formula, space group, system, method, remark, result, observed
Tl4Sr5I2, "I4/mmm, tetragonal", -, r2SCAN+rVV10, -, ρ 6.63 g/cm^3; formation energy ΔEcp relative to the most competing phases 47 meV atom⁻¹; E_coh 2.87 eV per atom; total DOS at the Fermi energy 0.28 per eV per atom, -
BiYTe6, "Amm2, orthorhombic", -, r2SCAN+rVV10, -, volume per atom 30.7 Å^3/atom, -
Pb4Pt, "P4/nbm, tetragonal", -, r2SCAN+rVV10, -, "ħω_p (largest principal component) 5.14 eV; ħω_p,max − ħω_p,min 0.41 eV", -
BeCu2Cl4, "I-42m, tetragonal", -, DFT (r2SCAN), -, ρ 3.29 g/cm^3; formation energy ΔEcp relative to the most competing phases 24 meV atom⁻¹, -
Ti5K2C3O4, "R-3m, rhombohedral", -, DFT (r2SCAN), -, ρ 4.37 g/cm^3; formation energy ΔEcp relative to the most competing phases 39 meV atom⁻¹; E_coh 6.20 eV per atom; total DOS at the Fermi energy 0.18 per eV per atom, -
Pb2CaBr6, "Immm, orthorhombic", -, DFT (r2SCAN), -, ρ 5.34 g/cm^3; formation energy ΔEcp relative to the most competing phases 52 meV atom⁻¹; E_coh 3.17 eV per atom, -
KNbB2O6, "R-3c, rhombohedral", -, r2SCAN+rVV10, -, ρ 3.38 g/cm^3; formation energy ΔEcp relative to the most competing phases 32 meV atom⁻¹; E_coh 6.45 eV per atom, -
ScCuTe2, "P3m1, trigonal", -, DFT (r2SCAN), -, formation energy from the elements -0.90 eV per atom, -
InNiMgSc, "F-43m, cubic", -, DFT (r2SCAN), -, ρ 5.84 g/cm^3; E_coh 3.50 eV per atom; total DOS at the Fermi energy 0.253 per eV per atom, -
Zr2N, P42/mnm, -, DFT (r2SCAN), -, electrical resistivity at 300 K 27.5 micro-ohm cm, -
In2Au2MgLi3, "P-4m2, tetragonal", -, DFT (r2SCAN), -, "ωp,mid/ωp,max (principal values) 1", -
scheelite-type MoPbO4, -, -, hybrid DFT (HSE06), -, formation energy from the elements -1.78 eV per atom, "formation enthalpy = -1.817 eV/atom (wulfenite, 298.15 K)"
NbS, "P-6m2, hexagonal", -, DFT (r2SCAN), -, electrical resistivity at 300 K 18.5 micro-ohm cm, -
CuYPbTe2Se, "Cmcm, orthorhombic", -, DFT (r2SCAN), -, volume per atom 27.2 Å^3/atom, -
AuPO4, C2/c, -, "an independent-particle absorption spectrum (r2SCAN+rVV10, shifted to HSE06's gap)", -, birefringence Δn at 589 nm 0.317; refractive index at a wavelength of 589 nm 2.03; calculated absorption onset relative to the band gap 0.13 eV, -
Zn2NaKP2, "Pmma, orthorhombic", -, DFT (r2SCAN), -, electronic dielectric constant 7.30; min. optical phonon freq. 60 cm-1; highest zone-centre phonon wavenumber with the longitudinal-optical (LO) correction 384 cm-1; vibrational frequency of sodium moving in phase with its own copies 115 cm-1, -
TaIO2F4, "C2, monoclinic", -, r2SCAN+D4, -, ρ 5.36 g/cm^3; formation energy ΔEcp relative to the most competing phases 53 meV atom⁻¹, -
MgLaNaH6, "P3m1, trigonal", -, DFT (r2SCAN), -, calculated bandgap energy 3.15 eV, -
InCsC2O6, "R-3, rhombohedral", temperature: 300, "Boltzmann equation in PET-MAD, on a structure that the potential relaxed and DFT didn't", -, "relative coherence contribution to the lattice thermal conductivity at room temperature (BTE, machine-learned potential) 12 %; relative weight of the four-phonon channel in the scattering of phonons that carry heat, from MLIP-based Boltzmann transport at room temperature 23 %; MFP below which phonons contribute 50% of κ_lat at room temperature (ML potential, BTE) 10.8 nm", -
LuOI, "Pmmn, orthorhombic", -, DFT (r2SCAN), -, electronic dielectric constant 3.93, -
ThYS2, "P4/mmm, tetragonal", -, DFT (r2SCAN), -, formation energy from the elements -2.12 eV per atom, -
Ni2CaSi2, "I4/mmm, tetragonal", -, DFT-PBEsol, -, line resistivity at 8 nm linewidth and 300 K (square cross-section) 21.5 micro-ohm cm, -
PtSrNa, "Pnma, orthorhombic", -, DFT-PBEsol, -, ρ 6.74 g/cm^3; total DOS at the Fermi energy 0.34 per eV per atom, -
Sc2CaO4, "Pnma, orthorhombic", -, DFT (r2SCAN), without LO-TO splitting, top zone-centre optical mode 692 cm-1, -
NbO2F, Cc, -, r2SCAN+rVV10, -, min. optical phonon freq. 74 cm-1; highest zone-centre phonon wavenumber with the longitudinal-optical (LO) correction 973 cm-1; summed width of the hyperbolic frequency windows 800 cm-1, -
Li3C2N3O, "P3m1, trigonal", -, hybrid DFT (HSE06), -, formation energy from the elements -0.77 eV per atom, -
SnLiSb2, "R-3m, rhombohedral", -, DFT (r2SCAN), -, spectral width of the hyperbolic region 0.13 eV; C* 4; perceptual lightness L* 82; CIE a* -3; b* component in CIE L*a*b* color space 2; lowest of the three principal plasma energies 2.98 eV, -
Tb4CaSi3O13, "P6_3, hexagonal", -, DFT (r2SCAN), without LO-TO splitting, top zone-centre optical mode 1045 cm-1, -
CdAg2Pr, "Fm-3m, cubic", -, DFT (r2SCAN), -, ρ 8.63 g/cm^3; total DOS at the Fermi energy 1.002 per eV per atom, -
BiAsO4, "I4_1/a, tetragonal", -, DFT (r2SCAN), -, K0 143 GPa, -
zinc-blende AlAs, "F-43m, cubic", -, r2SCAN+rVV10, -, static dielectric constant ε0 10.2, "static permittivity = 10.06 (300 K, derived from the measured refractive index)"
TlNO3, "R3m, rhombohedral", -, DFT (r2SCAN), -, magnetic moment per atom 0.00 μ_B/atom, -